Calculated properties

With r²SCAN+D3(BJ), we obtain for the (11-20) Nb$_3$CN$_2$ surface (No. 187) (4.5 Å film) a calculated band gap of 0.00 eV. Calculations on a (110) slab of MnFePdSi (about 8 Å thick, with Cu for the outermost Fe) with r²SCAN yield a net magnetization of 1.22 Bohr magnetons per atom. Calculations on neutral H$_{i}$ in rock-salt TaC (No. 225) (32-atom cell, Ta-rich) with PBE yield a defect formation enthalpy ΔH$_f$ of 2.04 eV. With PBE, we obtain for SrCu2O3 (Pmmn) a lattice parameter a of 3.986 Å, a unit-cell parameter b of 11.54 Å, a c-axis lattice parameter of 3.577 Å, a mass per unit volume of 5.302 g/cc, an average nearest-neighbor distance ⟨d$_{NN}$⟩ of 2.027 Å and a shortest nearest-neighbor distance of 1.902 Å. Calculations on Sc2BiSbSe4Te2 (P1) with r²SCAN yield a calculated largest gap near E$_F$ of 0.660 eV and a calculated HOMO-LUMO gap of 0.660 eV. With PBE+D3(BJ), we obtain for a two-dimensional (2D) nanosheet of orthorhombic V$_2$O$_5$ (No. 59) (2 layers) an average nearest-neighbor distance ⟨d$_{NN}$⟩ of 1.695 Å, a thickness between the outermost atoms of 8.744 Å and a mean interlayer d-spacing of 4.503 Å. Calculations on Mg$_4$CdSe$_5$ (No. 160) with PBE yield a V/N of 27.5 A^3/atom. Calculations on GeSb$_2$Te$_4$ (No. 160) with HSE06 yield a calculated band gap of 0.40 eV. With PBEsol, we obtain for cubic CaTiO$_3$ (No. 221) a V/N of 11.4 A^3/atom. Measurements on CaTiO3 (Pnma) find a volume of 11.17 Å³/atom (diffraction). Calculations on Mg substituting for Co (6-fold site) in Co3S4 (I41/amd) (1 in 12) with PET-OMat-S (machine-learned potential) (remark: doubtful: the cells may differ in a second way, such as a distortion that only some of them made, so their differences needn't come from the stated change) yield an energy of substitution of -0.25 eV. With PBEsol, we obtain for PdNi (No. 166) a lattice parameter a of 2.651 Å and a c-axis lattice parameter of 12.51 Å. Calculations on the (11-20) InAlN$_2$ surface (No. 160) (8.3 Å film) with HSE06@PBE yield a calculated min. direct gap of 1.978 eV. Experiment gives Al0.5In0.5N (alloy, wurtzite, P63mc) an optical gap of 2.56 eV (film, sputtered on sapphire, degenerate n-type 10^20-10^21 cm-3, Burstein-Moss shifted). Calculations on a two-dimensional (2D) nanosheet of alpha-SnO (2 layers) with PBE+D3 yield a cleavage energy E$_{cl}$ of 0.40 J/m². With vdW-DF-cx, we obtain for the (1 1 0) TiMoSi$_2$ surface (No. 11) (9.2 Å film) a work function Φ of 3.86 eV. Calculations on the (1 0 0) ramsdellite MnO$_2$ surface (18.1 Å film) with HSEsol (remark: not the ground state; doubtful: the step to a band edge, which was taken from another method's bands, may not hold here) yield an ionization potential of 8.61 eV. Calculations on a two-dimensional (2D) nanosheet of Sn$_2$Pt$_2$S$_7$Se (No. 8) (1 layer) with PBE+D3(BJ) yield a CBM effective mass of 0.59 m_0. With r²SCAN, we obtain for ceria (CeO$_2$) a calculated largest gap near E$_F$ of 2.231 eV and a calculated HOMO-LUMO gap of 2.231 eV. Experiment gives CeO2 (Fm-3m) a band gap of 3.25 eV (fluorite, powder, diffuse reflectance). With PBE, we obtain for SnSSe (No. 5) a lattice parameter a of 13.09 Å, a unit-cell parameter b of 7.634 Å and a c-axis lattice parameter of 7.638 Å. With PBE+D3(BJ), we obtain for neutral V$_{Sb}$ in rhombohedral Sb$_2$Te$_3$ (under +2% of biaxial strain in the (0001) plane, 35-atom cell) a mean outward relaxation of the nearest neighbours around the defect of 0.002 Å and a maximum host-atom displacement Δr$_{max}$ of 0.147 Å. Calculations on the (1 1 0) rutile GeO$_2$ surface (6.3 Å film) with PBEsol+D3(BJ) yield an EA of 6.24 eV. With PW91, we obtain for the (10-10) TiCrSb$_2$ surface (No. 164) (14.0 Å film) an electronic density of states near the Fermi level (within about 0.2 eV) of 0.549 states/eV per atom, a spin polarisation near the Fermi level of -6.76 % and a largest on-site spin moment of 3.067 Bohr magnetons. Calculations on the (0 0 1) facet of stishovite (SiO$_2$) (No. 136) (16.2 Å film) with PBE yield an average nearest-neighbor distance ⟨d$_{NN}$⟩ of 1.738 Å, a distance between the top and bottom atomic planes of the slab of 15.06 Å and a shortest nearest-neighbor distance of 1.675 Å. Calculations on the (10-10) ZrTi surface (No. 164) (7.9 Å film) with PBE (remark: doubtful: it includes the strain energy of another functional's geometry) yield an E$_{surf}$ of 1.68 J/m². Calculations on Ca$_8$Bi$_3$SbO$_2$ (No. 38) with r²SCAN yield an average nearest-neighbor distance around Bi (CN = 9) of 3.334 Å.